DFT results

DFT (PBEsol) predicts that a wurtzite boron nitride(11-20) slab (film thickness 6.4 Å) has an ionization potential of 6.52 eV.
PBEsol+D3 gives an Al dopant on a Cd site (AlCd) in CdZn2S3 (space group P3m1) (1 in every 4 substituted) (remark: doubtful: it includes the strain energy of another functional's geometry) a substitution energy of 0.09 eV.
PET-OMAD-S (machine-learned potential) gives NbTi3C4 (space group Pmmm) a shear modulus (Hill average) of 161.3 GPa, a Young's modulus (Hill average) of 397.9 GPa and a Poisson's ratio (Hill average) of 0.234. Experiment gives Ti0.75Nb0.25C (alloy, Fm-3m) a Young's modulus of 497 GPa (nanoindentation).
DFT (PBEsol) gives a SrAlGeH(11-20) slab (space group P3m1) (film thickness 8.5 Å) an ionization potential of 4.01 eV.
DFT (PBEsol) gives WMo2C3 (space group P-6m2) a density of states within about 0.4 eV of the Fermi level of 0.211 states/eV per atom.
vdW-DF-cx gives an Y2Sc3N5(110) slab (space group I4/mmm) (film thickness 4.7 Å) (remark: doubtful: it includes the strain energy of another functional's geometry) a surface energy of 1.35 J/m².
r2SCAN meta-GGA predicts that In3AlTe4 (space group Cmcm) has a mean electron mass of 0.62 electron masses.
r2SCAN meta-GGA predicts that a P dopant on a Se site (PSe) in rock-salt yttrium monoselenide (space group Fm-3m) (with 6.25% phosphorus) has a density of states within about 0.4 eV of the Fermi level of 0.486 states/eV per atom.
DFT (PBEsol) predicts that the (10-10) surface of Pt2CuAl6 (space group P-3m1) (14.3 Å film) has a work function of 4.36 eV.
r2SCAN meta-GGA gives a neutral Ru-site vacancy (VRu) in RuCuAl4 (space group R-3m) (supercell size: 24 atoms, reference: pure elements) a defect formation energy of 1.83 eV.
DFT (PBEsol) gives Bi substituting for Ge (site 1 of 2) in SiGe (space group P63mc) (1 in 16) a lattice constant a of 3.958 Å, a lattice constant c of 12.89 Å, a mean distance from the doped site to its 4 nearest neighbours of 2.657 Å and a change in volume per atom of 2.062 %.
DFT (PBEsol) predicts that a film with its surfaces parallel to the (110) planes of Cs2PtBr6 (cesium hexabromoplatinate(IV)) (ca. 8 Å thick) has a lattice constant a of 7.507 Å, a lattice constant b of 10.62 Å, a mean distance to the nearest neighbour of 2.724 Å and a height between the outermost atoms of 7.057 Å.
DFT-LDA predicts that the (010) surface of TiCoNi2Al2 (space group Amm2) (8.1 Å film) (remark: doubtful: it includes the strain energy of another functional's geometry) has a surface energy of 2.11 J/m².
DFT-LDA gives a 2D form of Nb4Te3SSe4 (remark: doubtful) a work function of 5.21 eV.
MACE-MPA-0 (machine-learned potential) predicts that AuGaGeTe4 (space group I-4) has an elastic constant C44 of 18.34 GPa and a highest zone-centre vibration of the computed cell of 194.1 cm⁻¹.
DFT (PBE) gives Cs4TlIn3I8 (space group P-3m1) an energy of formation of -1.11 eV per atom.
DFT (PBE) predicts that Cs2Pt3S2Se2 (space group Fmm2) has a calculated band gap of 1.40 eV.
DFT-LDA gives a 2D form of 3R-moly disulfide (2 monolayers) (remark: doubtful) an ionization potential of 5.56 eV. Measurements on MoS2 (2H monolayer, P63/mmc) find an ionisation energy of 6.02 eV (monolayer, UPS).
DFT (PBE) predicts that Fe2CoNi (space group P4/mmm) has a lattice constant a of 2.905 Å, a lattice constant c of 5.458 Å, a density of 8.267 g/cm³, a mean distance to the nearest neighbour of 2.464 Å and a shortest distance between two atoms of 2.462 Å.
DFT (PBE) gives a HfTiGa2As2(100) slab (space group C2) (film thickness 4.4 Å) (remark: doubtful: it includes the strain energy of another functional's geometry) a surface energy of 0.75 J/m².
r²SCAN+rVV10 predicts that a Pt2GeSi(100) slab (space group Pmma) (film thickness 9.8 Å) has a density of states within about 0.2 eV of the Fermi level of 0.157 states/eV per atom.
PBE+D3(BJ) predicts that a β-copper monochloride(11-20) slab (film thickness 5.6 Å) (remark: doubtful: it includes the strain energy of another functional's geometry) has a surface energy of 0.14 J/m².
DFT (PBE) predicts that a film with its surfaces parallel to the (10-10) planes of InAs (indium monoarsenide) (ca. 8 Å thick, outermost arsenic exchanged for antimony) has a mean distance to the nearest neighbour of 2.708 Å, a height between the outermost atoms of 6.298 Å and a distance from a replaced site to the nearest atom of the rest of the film of 2.781 Å.
DFT (PBE) gives the (111) surface of Co (space group Fm-3m) (18.3 Å film) a net moment of 1.65 μB per atom.
DFT (PBEsol) predicts that a neutral Al-site vacancy (VAl) in Ti6AlSiC4 (space group P-6m2) (supercell size: 48 atoms, reference: pure elements) has a defect formation energy of 3.06 eV.
DFT (PBE) gives B substituting for C (site 1 of 2) in Si4C3Ge (space group Amm2) (16.7% B) a density of states within about 0.4 eV of the Fermi level of 0.106 states/eV per atom.
HSE03 gives an In2CS(11-20) slab (space group P3m1) (film thickness 5.7 Å) a calculated smallest direct gap of 0.713 eV.
DFT (PBEsol) predicts that the (100) surface of Mo4Re (space group C2/m) (19.1 Å film) has a surface energy of 3.31 J/m².
DFT (PBE) predicts that a MoSi2-type FeAl2(100) slab (space group I4/mmm) (film thickness 8.9 Å) (remark: doubtful) has a surface energy of 2.51 J/m².
r2SCAN meta-GGA predicts that a MoNiSi(110) slab (space group F-43m) (film thickness 4.0 Å) (remark: doubtful) has a density of states within about 0.2 eV of the Fermi level of 0.559 states/eV per atom.
HSEsol gives a rhombohedral germanium(II) telluride(11-20) slab (film thickness 22.9 Å) an electron affinity of 4.21 eV. Measurements on GeTe (R3m) find an electron affinity of 4.2 eV (2e+20 carriers per cm³, from Al-Al2O3-GeTe junction, tunnelling).
DFT (PBEsol) predicts that Al3InN4 (space group P-43m) has a bulk modulus of 182 GPa.